Calculated properties

In the lab, MgGeN2 (Pna21) shows a band gap of 4.28 eV (film, optical transmittance). When rhombohedral MgGeN2 (R-3m) is calculated with PBE0@PBE, the theoretical E_g is 4.34 eV.
We ran GFN1-xTB (tight binding) on trigonal ordered Sn0.5Ge0.5 (P3m1) (-1.2% strain applied along the [0001] axis) and found that its V/N is 28.5 Å³/atom.
When orthorhombic TaSbO5 (Pmma) is calculated with LDA (remark: doubtful: it includes the strain energy of another functional's geometry), the ΔE_f is -2.33 eV/atom.
We ran r2SCAN on orthorhombic InGa2AlSb4 (Pmm2) (-2.4% (001) biaxial strain, out-of-plane dimension fixed) and found that its E(ε) − E(0) is 13.59 meV atom⁻¹ and its direction-averaged in-plane stress σ_ip (positive for tension) is -3.139 GPa.